vertical MgI2/ZrSeS heterostructure of monolayers; r²SCAN+rVV10 with HSE06 band edges; conduction band offset (MgI2 relative to ZrSeS): 2.37 eV
La2BiO2(101) (I4/mmm) contact on As2Se3(010) (P21/c); r²SCAN+rVV10 with HSE06 band edges (remark: this method failed a lab check: a barrier's change between two metals on one substrate); φ_Bn: 0.971 eV; φ_Bp: 0.994 eV
PdSe2(001) (Pbca)/LaBr3(10-11) (P63/m); r²SCAN+rVV10; work of separation: 0.236 J/m2; shortest film–substrate distance: 3.27 Å; interface dipole potential step ΔV: -0.202 eV
Heusler ScCu2In [Fm-3m]; r²SCAN; volume per atom: 16.1 Å³ per atom; vs lab value: volume = 16.09 Å³/atom (diffraction)
TbN(100) (Fm-3m) grown on Ge(100) (Fd-3m); r²SCAN+rVV10 with HSE06 band edges (remark: 4f levels left out); valence band offset (TbN relative to Ge): -1.16 eV; conduction band offset (TbN relative to Ge): -1.10 eV
Hf4C3O [Cmmm]; r²SCAN; enthalpy of formation: -1.56 eV per atom
YPd3(111) (Pm-3m)/CaSnF6(01-12) (R-3); r²SCAN+rVV10; shortest film–substrate distance: 2.29 Å; interface dipole potential step ΔV: 0.333 eV
Pnma GdScO3(001) on F-43m InSb(110); r²SCAN+rVV10; work of separation: 0.637 J/m2; shortest film–substrate distance: 2.20 Å; interface dipole potential step ΔV: -0.982 eV
Mo4FeB3 (310) surface [I4/mcm]; r²SCAN; E_vac − E_F: 4.38 eV
ZnO/Cd0.25Zn0.75O on ZnO(0001); HSE06+SOC; conduction band offset (Cd0.25Zn0.75O relative to ZnO): -0.549 eV; calculated energy gap of ZnO: 2.47 eV; calculated energy gap of Cd0.25Zn0.75O: 1.86 eV
TmIn3(111) (Pm-3m)/BaMg2As2(0001) (P-3m1); r²SCAN+rVV10; shortest film–substrate distance: 2.80 Å; interface dipole potential step ΔV: 0.976 eV
junction between SrGe0.75Ti0.25O3 and KTaO3, strained to AgNbO3 (001); a dielectric-dependent hybrid+SOC; valence band offset (SrGe0.75Ti0.25O3 relative to KTaO3): 0.393 eV; calculated energy gap of SrGe0.75Ti0.25O3: 4.04 eV; calculated energy gap of KTaO3: 3.83 eV
CuNbTe2 [P63mc]; r²SCAN; enthalpy of formation: -0.32 eV per atom
Li2S(111) (Fm-3m)/Ca4P2O(101) (I4/mmm); r²SCAN+rVV10; work of separation: 0.661 J/m2; shortest film–substrate distance: 2.43 Å; interface dipole potential step ΔV: -0.386 eV
HgCdO2(010) (C2/m)/MoSe2(0001) (P63/mmc); r²SCAN+rVV10; work of separation: 0.409 J/m2; shortest film–substrate distance: 3.03 Å; interface dipole potential step ΔV: 0.148 eV
Pd2Si(10-10) (P-62m)/GdVO4(100) (I41/amd); r²SCAN+rVV10 (remark: this method failed a lab check: work of separation); work of separation: 0.978 J/m2
NbSe2(0001) (P63/mmc)/Bi2Se3(0001) (R-3m); r²SCAN+rVV10 (remark: this method failed a lab check: work of separation); work of separation: 0.284 J/m2
MoS2(0001) (P63/mmc)/ZnF2(101) (P42/mnm); r²SCAN+rVV10; work of separation: 0.338 J/m2; shortest film–substrate distance: 2.93 Å; interface dipole potential step ΔV: -0.157 eV
Rh(111) (Fm-3m)/NaI(110) (Fm-3m), lattice match 4; r²SCAN+rVV10 (remark: this method failed a lab check: work of separation); work of separation: 0.780 J/m2
TaIr [Pmma]; r²SCAN; enthalpy of formation: -0.64 eV per atom
MoO3(100) (Pnma) grown on KLaS2(10-14) (R-3m); r²SCAN+rVV10 with HSE06 band edges; valence band offset (MoO3 relative to KLaS2): -2.51 eV; conduction band offset (MoO3 relative to KLaS2): -2.75 eV
CaTe(100) (Fm-3m)/SiO2(001) (I-42d), lattice match 2; r²SCAN+rVV10; shortest film–substrate distance: 2.21 Å
ZrSi2(001) (Cmcm)/ZrO2(110) (P21/c); r²SCAN+rVV10; shortest film–substrate distance: 1.68 Å; interface dipole potential step ΔV: 1.42 eV
MgB4(001) (Pnma)/MnPS3(001) (C2/m); r²SCAN+rVV10; work of separation: 0.719 J/m2; shortest film–substrate distance: 1.92 Å; interface dipole potential step ΔV: -0.557 eV